Within DSH, a Ga dopant on a Si site (Ga_Si) in rhombohedral La2MgO6Si (space group R-3, No. 148) (1 in 4) is found to have a calculated max. energy gap near EF of 5.886 eV, a calculated E_gap (HOMO-LUMO) of 0.000 eV, a total spin moment per cell of 1 μ_B and a largest on-site spin moment of 0.065 μ_B.
Within DD-RSH-CAM, a K dopant on a Cs site (K_Cs) (9-fold site) in monoclinic Cs3HO8Se2 (space group C2/m, No. 12) (1 in 6) (remark: doubtful: the cells may differ in a second way, such as a distortion that only some of them made, so their differences needn't come from the stated change) is found to have a calculated max. energy gap near EF of 8.975 eV and a calculated E_gap (HOMO-LUMO) of 8.975 eV.
Cu2GeO3 (space group Cc) was studied in DFT-HSE06, where its calculated max. energy gap near EF equals 1.691 eV and its calculated E_gap (HOMO-LUMO) equals 1.691 eV.
Within DFT-HSE06, a neutral Te vacancy (V_Te) (site 4 of 4) in monoclinic ordered Cd0.4Hg0.6S0.2Te0.8 (space group Cm, No. 8) (30-atom cell) is found to have a calculated max. energy gap near EF of 0.562 eV and a calculated E_gap (HOMO-LUMO) of 0.562 eV.
A Ge dopant on a Ga site (Ge_Ga) (site 1 of 3) in monoclinic ordered Ga0.5Al0.5As0.5Sb0.5 (space group Cm, No. 8) (1 in 9) was studied in DFT-HSE06 (remark: doubtful: the k-mesh, or the interpolation on it, may be too coarse), where its calculated max. energy gap near EF equals 0.458 eV.
Neutral Cu on the Ga site (Cu_Ga) in tetragonal CuGaHg2Se4 (space group I-42m, No. 121) (32-atom cell) was studied in DFT-HSE06, where its calculated max. energy gap near EF equals 0.312 eV, its calculated E_gap (HOMO-LUMO) equals 0.000 eV and its largest on-site spin moment equals 0.000 μ_B.
Within DFT-r2SCAN, FeSeO4 (space group Pmn21) (remark: not the ground state) is found to have a calculated max. energy gap near EF of 1.258 eV and a calculated E_gap (HOMO-LUMO) of 0.607 eV.
A Fe dopant on a Ge site (Fe_Ge) in stannite Cu2GeHgS4 (1 in 4) was studied in DFT-HSE06, where its calculated max. energy gap near EF equals 0.815 eV, its calculated E_gap (HOMO-LUMO) equals 0.000 eV, its total spin moment per cell equals 4 μ_B and its largest on-site spin moment equals 3.735 μ_B. When undoped Cu2GeHgS4 (high-temperature orthorhombic, Pmn21) is measured, the band gap is 1.6 eV.
tetragonal GeS2 (space group I-42d, No. 122) was studied in DFT-HSE06, where its calculated max. energy gap near EF equals 3.724 eV and its calculated E_gap (HOMO-LUMO) equals 3.724 eV. In experiments on GeS2 (amorphous), the optical gap is 3.2 eV (298 K, approximate).
Within DFT-PBEsol, a neutral Ti vacancy (V_Ti) (site 1 of 2) in triclinic O6PbSrTi2 (space group P-1, No. 2) (40-atom cell) (remark: doubtful) is found to have a calculated max. energy gap near EF of 0.879 eV. In the lab, Pb0.5Sr0.5TiO3 (alloy) shows an optical gap of 3.55 eV (film).
An As dopant on an O site (As_O) (next to 1 Sn and 2 Ti) in tetragonal O4Sn2Ti (space group P42/mbc, No. 135) (1 in 16) was studied in ωB97X (remark: doubtful: a hybrid seldom loses a moment, so this one has probably kept a false state from its start), where its calculated max. energy gap near EF equals 1.441 eV, its calculated E_gap (HOMO-LUMO) equals 0.000 eV, its total spin moment per cell equals 0.000 μ_B and its largest on-site spin moment equals 0.000 μ_B. Measurements on undoped O4Sn2Ti (P42/mbc) find a band gap of 1.5 eV (powder, surface photovoltage spectroscopy).
Within DFT-r2SCAN, tetragonal ordered Hf0.5Zr0.5O2 (space group I41/a, No. 88) is found to have a calculated max. energy gap near EF of 4.837 eV and a calculated E_gap (HOMO-LUMO) of 4.837 eV.
rhombohedral AsLaSeSr (space group R3m, No. 160) was studied in DFT-HSE06, where its calculated max. energy gap near EF equals 1.419 eV and its calculated E_gap (HOMO-LUMO) equals 1.419 eV.
A Sc dopant on a Cu site (Sc_Cu) in orthorhombic CuO3Si (space group Pmma, No. 51) (8.33% Sc) was studied in rVV10 (remark: not the ground state), where its calculated max. energy gap near EF equals 0.534 eV and its calculated E_gap (HOMO-LUMO) equals 0.000 eV. In experiments on undoped CuO3Si (dehydrated dioptase, R-3), the band gap is 3.52 eV (powder, 300 K, UV-VIS reflectance).
A neutral Ga interstitial (Ga_i) in triclinic ordered Ga0.5Al0.5As (space group P1, No. 1) (24-atom cell) was studied in DFT-r2SCAN, where its calculated max. energy gap near EF equals 0.613 eV and its calculated E_gap (HOMO-LUMO) equals 0.000 eV.
A Cd dopant on a Ti site (Cd_Ti) in pseudobrookite-type MgO5Ti2 (1 in 12) was studied in DFT-HSE06, where its calculated max. energy gap near EF equals 2.075 eV, its calculated E_gap (HOMO-LUMO) equals 1.053 eV, its total spin moment per cell equals 2 μ_B and its largest on-site spin moment equals 0.605 μ_B. Measurements on undoped MgO5Ti2 (pseudobrookite, Cmcm) find a band gap of 3.4 eV.
Within DFT-r2SCAN, orthorhombic Hf2O6PbSr (space group Amm2, No. 38) is found to have a calculated max. energy gap near EF of 4.014 eV and a calculated E_gap (HOMO-LUMO) of 4.014 eV.
Within MS1, neutral Se on the Te site (Se_Te) (site 2 of 3) in monoclinic ordered FeTe1.5Se0.5 (space group Pm, No. 6) (24-atom cell) is found to have a calculated max. energy gap near EF of 0.747 eV and a calculated E_gap (HOMO-LUMO) of 0.747 eV.
Within B3LYP, an Al dopant on a Ga site (Al_Ga) (site 4 of 7) in monoclinic ordered In0.125Ga0.875P0.75As0.25 (space group Cm, No. 8) (14.3% Al) is found to have a calculated max. energy gap near EF of 2.002 eV and a calculated E_gap (HOMO-LUMO) of 2.002 eV.
Within DFT-r2SCAN, P substituting for Te (next to 2 Mg and 2 Zn) in MgCdZnTe3 (space group Imm2) (1 in 15) is found to have a calculated max. energy gap near EF of 1.813 eV and a calculated E_gap (HOMO-LUMO) of 0.000 eV.
Within DD-RSH-CAM, a Ni dopant on a Cu site (Ni_Cu) in tetragonal Cu2O4Sr (space group I41/a, No. 88) (1 in 8) is found to have a calculated max. energy gap near EF of 1.512 eV, a calculated E_gap (HOMO-LUMO) of 1.512 eV, a total spin moment per cell of 1 μ_B and a largest on-site spin moment of 1.156 μ_B.
A W dopant on a Hf site (W_Hf) in cubic Hf3N4 (1 in 12) was studied in DFT-PBEsol, where its calculated max. energy gap near EF equals 0.639 eV and its calculated E_gap (HOMO-LUMO) equals 0.000 eV. Experiment gives undoped Hf3N4 (cubic Th3P4 type, I-43d) a band gap of 1.8 eV (nearly direct; spectroscopy combined with theory, soft X-ray spectroscopy).
A neutral Te vacancy (V_Te) (site 2 of 3) in trigonal ordered MoS0.5Te1.5 (space group P3m1, No. 156) (24-atom cell) was studied in GW (G0W0 from r²SCAN), where its calculated max. energy gap near EF equals 0.570 eV and its calculated E_gap (HOMO-LUMO) equals 0.570 eV.
A Pr dopant on a La site (Pr_La) in pyrochlore La2O7Sn2 (1 in 8) was studied in DFT-HSE06 (remark: doubtful), where its calculated max. energy gap near EF equals 3.472 eV. When undoped La2O7Sn2 (pyrochlore, Fd-3m) is measured, the band gap is 4.5 eV.
InGa5P6 (space group Pmm2) was studied in DFT-HSE06, where its calculated max. energy gap near EF equals 2.214 eV and its calculated E_gap (HOMO-LUMO) equals 2.214 eV.
A neutral S vacancy (V_S) (site 2 of 3) in trigonal S3Se2TeZn6 (space group P3m1, No. 156) (36-atom cell) was studied in DFT-HSE06, where its calculated max. energy gap near EF equals 0.786 eV and its calculated E_gap (HOMO-LUMO) equals 0.786 eV.
Within DFT-r2SCAN, a Te dopant on a Se site (Te_Se) in cubic ordered Mg0.75Zn0.25Se (space group P-43m, No. 215) (1 in 16) is found to have a calculated max. energy gap near EF of 2.657 eV and a calculated E_gap (HOMO-LUMO) of 2.657 eV.
Within SCAN+rVV10, Ca3MgO4 (space group Cmmm) is found to have a calculated max. energy gap near EF of 4.422 eV and a calculated E_gap (HOMO-LUMO) of 4.422 eV.
A Si dopant on a N site (Si_N) (next to 1 Al and 3 Ga) in tetragonal ordered In0.125Ga0.625Al0.25N (space group P-4m2, No. 115) (1 in 16) was studied in optB86b-vdW (remark: doubtful), where its calculated max. energy gap near EF equals 0.549 eV.
A neutral Pm interstitial (Pm_i) in A-type O3Pm2 (30-atom cell) was studied in DD-RSH-CAM (remark: 4f levels left out), where its calculated max. energy gap near EF equals 4.215 eV and its calculated E_gap (HOMO-LUMO) equals 0.000 eV.
A neutral Cd interstitial (Cd_i) in monoclinic CdO6Sn3Zn2 (space group Pm, No. 6) (24-atom cell) was studied in HISS, where its calculated max. energy gap near EF equals 0.949 eV and its calculated E_gap (HOMO-LUMO) equals 0.949 eV.
Within DD-RSH-CAM, Ga2AlPSb2 (space group Cm) is found to have a calculated max. energy gap near EF of 1.167 eV and a calculated E_gap (HOMO-LUMO) of 1.167 eV.